formula, symmetry, system, theory, remark, result, experimental value
ordered Mg0.6Zn0.4O, "C2/m, No. 12", +1.5% uniaxial strain along [001], PBE, doubtful, hole effective mass (harmonic mean over directions) 0.982 mₑ, -
carbon (C), -, "sheet, +2.4% biaxial strain in its plane", rSCAN, -, min. optical phonon freq. at Γ (imag. as negative) 894.8 cm⁻¹, -
Li6SiTe, "Pmmm, No. 47", -, PET-MAD-S 1.6 (machine-learned potential), without LO-TO splitting, maximum zone-center phonon frequency (no LO-TO splitting) 471 cm⁻¹, -
Nb2CO, P-6m2, at 15 GPa, AM05, -, electronic density of states near the Fermi level (within about 0.2 eV) 0.128 states/eV per atom, -
Pt2InSb, P21/m, -, PBE, -, crystal density 13.07 g/cm3; mean nearest-neighbour (NN) spacing 2.750 Å; a 5.480 Å; b lattice parameter 5.283 Å; c 5.551 Å; conventional unit cell angle β 97.75 degrees, -
K2TaSbO6, "P4/mmm, No. 123", +3% uniaxial strain along [110], r2SCAN, doubtful, hole effective mass (harmonic mean over directions) 1.225 mₑ, -
iron(III) antimonate (FeSbO4), "Cmmm, No. 65", -, MACE-MPA-0 (machine-learned potential), -, average volume per atom 12 Å^3/atom, -
wurtzite gallium(III) phosphide, "P63mc, No. 186", +1% uniaxial strain along [11-20], PBEsol, -, a 3.832 Å; c 6.307 Å; crystal density 4.144 g/cm3; mean nearest-neighbour (NN) spacing 2.351 Å; minimum first-shell coordination distance d_min of P 2.351 Å; largest P–ligand distance in the first coordination shell 2.362 Å, "GaP (P63mc): a = 3.842, c = 6.335 Å (nanostructure, synchrotron X-ray diffraction); unstrained GaP (cubic -43m, F-43m): density 4130 kg/m³"